{"formula": "tetragonal USnO4", "sg": "I41/amd, #141", "xc": "HSE06 hybrid DFT", "remark": "doubtful", "average electron effective mass [m0]": 6.73}
{"formula": "ScTiPd6", "sg": "P4/mmm", "case": "+1% biaxial strain in the (001) plane", "xc": "PET-OMat-S (machine-learned potential)", "strain energy per atom [meV per atom]": 1.882, "average in-plane stress (tensile positive) [GPa]": 1.878}
{"formula": "trigonal MnZnS2", "sg": "P3m1, #156", "case": "spin-paired calculation", "xc": "r2SCAN meta-GGA", "cell volume per atom [Å^3/atom]": 17}
{"formula": "rhombohedral Y3Si", "sg": "R-3m, #166", "xc": "rVV10", "remark": "doubtful: it includes the strain energy of another functional's geometry", "formation enthalpy [eV per atom]": -0.1}
{"formula": "C14H14N4O4", "sg": "P-1", "case": "at 0.5 GPa", "xc": "rVV10", "cell volume per atom [Å^3/atom]": 9, "lab value": "C14H14N4O4 (P-1) at ambient pressure: volume = 9.93 Å³/atom (298 K, diffraction)"}
{"formula": "InAl3Sb2As2", "sg": "R3m", "case": "-2.25% biaxial strain in the (0001) plane, other dimensions held", "xc": "HSE06 hybrid DFT", "nearest-neighbor distance averaged over all atoms [Å]": 2.529, "shortest Al nearest-neighbour distance [Å]": 2.446, "first-shell Al bond distance (max.) [Å]": 2.643}
{"formula": "tetragonal Pt2PdSi2", "sg": "P4/mbm, #127", "xc": "PET-OMat-S (machine-learned potential)", "cell volume per atom [Å^3/atom]": 15}
{"formula": "tetragonal LiZnBN2", "sg": "I-4m2, #119", "xc": "AM05+U", "static relative permittivity": 6}